Within PBE+U, EuCo2Al9 in P6/mmm is found to have a highest spin moment of any atom of 6.740 Bohr magnetons.
Within PBE, a 2D sheet of thallium gallium diselenide (TlGaSe₂) (remark: doubtful) is found to have an E_vac − E_CBM of 4.31 eV.
Within LDA, tetragonal ordered KTa₀.₅Nb₀.₅O₃ in P4/mmm (strained +1.8% in shear between [001] and [100]) is found to have an E_strained − E_unstrained of 1.194 meV/atom and a stress in shear of 1.774 GPa.
Within PBE, orthorhombic NiCu in Cmmm (at 6 GPa) is found to have an a-axis length of 2.594 angstrom, a b of 4.111 angstrom, a cell length c of 4.127 angstrom, a calculated density of 9.225 g/cc, a nearest-neighbor distance averaged over all atoms of 2.431 angstrom and a shortest bond length from Ni to its first coordination sphere of 2.431 angstrom.
AgSnF6 in P-1 (+3% biaxial strain in the (001) plane, other dimensions held) was studied in SevenNet-l3i5 (machine-learned potential) (remark: doubtful: it relaxed to a cell whose proportions differ from the given one's by over 8%), where its E_strained − E_unstrained equals 1.638 meV/atom and its mean biaxial stress (tension positive) equals 0.457 GPa.
Within HSE06@PBE, monoclinic ordered Ca₀.₅Ba₀.₅Hf₀.₅Zr₀.₅O₃ in Pm (+3% [100] uniaxial strain) is found to have a calculated Eg (direct) of 5.630 eV.
Within PBE, a 2D sheet of ordered HfS₁.₅Se₀.₅ is found to have a calculated electronic band gap of 0.80 eV.
Within PBE+U, rhombohedral Eu₂Hg₆Al₃ in R3̄c is found to have an a-axis length of 9.000 angstrom and a cell length c of 22.64 angstrom.
hexagonal MoSiC₂ in P6₃mc (under biaxial strain of -1% in the (101̄0) plane) was studied in PBEsol, where its calculated electronic band gap equals 0.00 eV.
Within SevenNet-0 (machine-learned potential), Ca2MoFeSi2 in P-4m2 (at 3 GPa) is found to have an average volume per atom of 18.8 Å^3/atom.
cubic silver (Ag) in Im3̄m was studied in MACE-MPA-0 (machine-learned potential), where its average volume per atom equals 18.3 Å^3/atom. Experiment gives Ag (Fm-3m) a volume of 17.06 Å³/atom (diffraction).
NaInGeS4 in P63 was studied in PBE (remark: doubtful), where its hole eff. mass (directional harmonic avg.) equals 1.754 mₑ.
monoclinic CuC₅As₃H₄S in P2₁ (at 4 GPa) was studied in PBE+D3(BJ), where its average volume per atom equals 11.8 Å^3/atom.
Within PBE, MgZn2O3 in P63mc (+3% biaxial strain in the (10-10) plane) is found to have a cell length c of 16.20 angstrom, a calculated density of 4.428 g/cc, a nearest-neighbor distance averaged over all atoms of 2.012 angstrom, a shortest bond length from Mg to its first coordination sphere of 1.995 angstrom, a maximum first-shell bond length around magnesium of 2.030 angstrom and an ε⊥ (normal to the (101̄0) plane) of -2.938 %.
monoclinic ordered ScTa₀.₅Nb₀.₅O₄ in P2 (-1.2% [100] uniaxial strain) was studied in HSE06, where its calculated Eg (direct) equals 5.255 eV.
monoclinic SnSi₅C₆ in Cm (+1.5% [001] uniaxial strain) was studied in GFN1-xTB (tight binding), where its hole eff. mass (directional harmonic avg.) equals 1.265 mₑ, its E_strained − E_unstrained equals 3.253 meV/atom and its uniaxial stress (tension positive) equals 5.944 GPa.
zinc-blende GaP in F-43m was studied in PBEsol, where its calculated density equals 4.155 g/cc, its nearest-neighbor distance averaged over all atoms equals 2.355 angstrom, its a-axis length equals 5.440 angstrom and its average distance from the P site to its 4 nearest neighbors equals 2.355 angstrom. Measurements on it find a density of 4.14 g/cm³ and a = 5.447 Å (cubic, 77 K).
orthorhombic VW₂NbS₈ in Pmm2 (under biaxial strain of +1.6% in the (010) plane) was studied in PBE+D3(BJ), where its N(E) within ~0.4 eV of EF equals 0.294 states/eV per atom, its DOS spin polarization near EF equals -18.89 %, its highest spin moment of any atom equals 0.783 Bohr magnetons, its E_strained − E_unstrained equals 7.146 meV/atom and its mean biaxial stress (tension positive) equals 4.007 GPa.
rhombohedral ZnTlInO₄ in R3m was studied in PBE0, where its calculated Eg (direct) equals 1.836 eV.
Within PBE, tetragonal Co₂NiSi₆ in I4/mmm (-2% [110] uniaxial strain) is found to have a N(E) within ~0.2 eV of EF of 0.257 states/eV per atom, an E_strained − E_unstrained of 2.293 meV/atom and a uniaxial stress (tension positive) of -2.732 GPa.
Within PBEsol, TiHfSiGe in Pmm2 is found to have an E_form of -0.53 eV/atom.
Within revPBE, CoAu2Cu in C2/m is found to have a N(E) within ~0.2 eV of EF of 0.920 states/eV per atom, an average Fermi velocity of 2.870 10⁵ m/s, a DOS spin polarization near EF of -69.53 % and a highest spin moment of any atom of 1.719 Bohr magnetons.
rhombohedral hafnium silicate (HfSiO₄) in R3̄m (under biaxial strain of +1.5% in the (0001) plane) was studied in PBE, where its average volume per atom equals 23.6 Å^3/atom. In experiments on unstrained HfSiO4 (I41/amd), the volume is 10.73 Å³/atom (diffraction).
Within PBEsol, CuPt-ordered GaP₀.₅As₀.₅ in R3m (biaxially strained by +1.5% in the (112̄0) plane, cell otherwise fixed) is found to have an E_strained − E_unstrained of 5.483 meV/atom and a mean biaxial stress (tension positive) of 2.654 GPa.